Simulation summary

trigonal Mo4Al2CO (P-3m1) was studied in SCAN, where its density of states at the Fermi energy equals 0.675 states/eV per atom. tetragonal manganese hexafluorosilicate (MnSiF6) (P4/mmm) was studied in LDA, where its net magnetization equals 0.58 μB per atom. Within r²SCAN+rVV10, monoclinic tin platinum sulfide SnPtS4 (P2/m) is found to have a cell volume per atom of 20.9 A^3/atom. Within PBEsol, MgZn5S6 (P3m1) is found to have a me* of 0.18 mₑ. TiSiC2 (R3m) was studied in PBEsol, where its directionally averaged hole effective mass (harmonic mean) equals 1.396 mₑ, its Hill shear modulus equals 63.99 GPa, its VRH-averaged elastic modulus E equals 172.6 GPa, its single-crystal elastic constant C11 equals 349.3 GPa and its single-crystal elastic constant C12 equals 113.6 GPa. MgCdSnO3 (P3m1) was studied in PBEsol, where its theoretical density equals 5.487 g/cc, its average nearest-neighbor distance equals 2.124 Å, its length of lattice vector a equals 3.409 Å, its unit-cell parameter c equals 18.25 Å and its mean distance between the tin site and the 4 closest atoms equals 2.311 Å. MnFePt6 (P4/mmm) was studied in revTPSS, where its net magnetization equals 1.10 μB per atom. Within LDA, orthorhombic LiSi2N3 (Cmc2_1) is found to have a calculated Eg^dir of 5.509 eV. monoclinic copper bismuth sulfide CuBiS3 (C2/m) (external pressure of 6 GPa) was studied in PET-OMAD-S (machine-learned potential), where its enthalpy relative to the R-3c phase equals -141.3 meV/atom. Within PBEsol, cubic ordered GaSb0.75As0.25 (P-43m) (at the lattice parameters of Ga4Sb3P) (remark: doubtful) is found to have a density of states within about 0.2 eV of the Fermi energy of 0.036 states/eV per atom. In the lab, Nb3Pt (Pm-3n) at ambient pressure shows a volume of 16.96 Å³/atom (diffraction). A15 Nb3Pt (Pm-3n) (external pressure of 4 GPa) was studied in PET-OMat-S (machine-learned potential), where its cell volume per atom equals 17.2 A^3/atom. trigonal Ti4BNS2 (P-3m1) was studied in PET-OMat-S (machine-learned potential), where its Hill shear modulus equals 112.2 GPa, its VRH-averaged elastic modulus E equals 273.6 GPa, its single-crystal elastic constant C11 equals 276.5 GPa, its single-crystal elastic constant C12 equals 83.51 GPa, its single-crystal elastic constant C13 equals 108.4 GPa and its single-crystal elastic constant C33 equals 310.9 GPa. When ZnS (P63mc) is measured, the shear modulus is 33.3 GPa (single crystal), the Young's modulus is 87.3 GPa (single crystal), the C11 is 122 GPa (single crystal, ultrasonic), the C12 is 60 GPa (single crystal, ultrasonic) and the C13 is 50.9 GPa. Within PBEsol+D3, 2H-zinc(II) sulfide is found to have a Hill shear modulus of 30.87 GPa, a VRH-averaged elastic modulus E of 83.48 GPa, a single-crystal elastic constant C11 of 133.4 GPa, a single-crystal elastic constant C12 of 76.32 GPa and a single-crystal elastic constant C13 of 65.00 GPa. GaBAsSb (Pmm2) (on the lattice of InBAsSb) was studied in PBEsol, where its density of states within about 0.2 eV of the Fermi energy equals 0.444 states/eV per atom and its average Fermi velocity equals 6.436 10⁵ m/s. Within PET-OMat-S (machine-learned potential), orthorhombic Ag-In-Bi compound AgInBi (Imm2) is found to have a cell volume per atom of 25.7 A^3/atom. monoclinic Ga2Al2N3As (Cm) (uniaxial [001] strain of -1.5%) was studied in PBE, where its density of states within about 0.2 eV of the Fermi energy equals 0.054 states/eV per atom, its energy relative to the unstrained structure equals 1.606 meV/atom and its uniaxial stress (tension positive) equals -2.554 GPa. Within HSEsol, tetragonal ordered BaZr0.5Hf0.5O3 (P4/mmm) is found to have a calculated energy gap of 4.70 eV. In the lab, CdF2 (Fm-3m) shows a volume of 13.03 Å³/atom (diffraction). Within AM05, cubic cadmium(II) fluoride is found to have a cell volume per atom of 13.2 A^3/atom. Within PET-MAD-S 1.6 (machine-learned potential), tetragonal lead hafnium niobium oxide Pb2HfNbO6 (P4/mmm) ((001) biaxial strain, ε = +1.5%) is found to have an energy relative to the unstrained structure of 6.647 meV/atom and a half-trace of the in-plane stress tensor (compression negative) of 5.016 GPa. A 2D slab of ordered Hf0.5Zr0.5O2 (uniaxial strain of +2% in the sheet plane, transverse to the shortest primitive vector, no Poisson relaxation) was studied in PW91, where its calculated Eg^dir equals 4.552 eV. Within PBE, orthorhombic ordered Ge0.5Si0.5O2 (Cmmm) is found to have a min. optical phonon freq. at Γ (imag. as negative) of 184.9 cm⁻¹ and a mean high-frequency relative permittivity of 3.941. Within LDA, trigonal molybdenum sulfide selenide (MoSeS) (P-3m1) is found to have a calculated Eg^dir of 0.758 eV. cubic lead titanium tin oxide PbTi2SnO6 (Fm-3m) was studied in r2SCAN, where its calculated Eg^dir equals 1.530 eV. hexagonal Hf-Pt compound Hf3Pt (P6_3/mmc) (external pressure of 5 GPa) was studied in rSCAN, where its density of states within about 0.2 eV of the Fermi energy equals 0.904 states/eV per atom. trigonal ordered Mg0.5Zn0.5O (P3m1) was studied in PBE, where its cell volume per atom equals 12.3 A^3/atom. Fe3Co2Ni (P2/m) (+2% biaxial strain in the (100) plane, other dimensions held) was studied in MACE-MPA-0 (machine-learned potential), where its energy relative to the unstrained structure equals 12.75 meV/atom and its half-trace of the in-plane stress tensor (compression negative) equals 8.355 GPa. Within PBEsol, tetragonal strontium hafnium zirconium oxide Sr3HfZrO7 (I4mm) (at the lattice parameters of Sr3HfTiO7) is found to have a me* of 0.49 mₑ. Within PBEsol, a 2D slab of CGT (CrGeTe3) (both in-plane lattice constants changed by +1.2%) is found to have an average nearest-neighbor distance of 2.594 Å, a geometric thickness (center to center of the outermost atoms) of 3.355 Å, a d_min(Te–first shell) of 2.613 Å and a maximum distance from Te to its first-shell neighbors of 2.738 Å. Within PET-OMat-S (machine-learned potential), a 2D slab of Ti2N2FBr (both in-plane lattice constants changed by +1.5%) (remark: without LO-TO splitting) is found to have a top zone-centre optical mode of 606 cm⁻¹. Within PBE, rhombohedral chromium gold oxide CrAuO2 (R-3m) (external pressure of 10 GPa) is found to have a net magnetization of 0.75 μB per atom. Within PBEsol, tetragonal ordered InP0.5As0.25Sb0.25 (P-4m2) (external pressure of 6 GPa) is found to have a ΔV/V0 of -8.411 %. rhombohedral Zr2CO (R-3m) was studied in SevenNet-l3i5 (machine-learned potential), where its cell volume per atom equals 12.9 A^3/atom.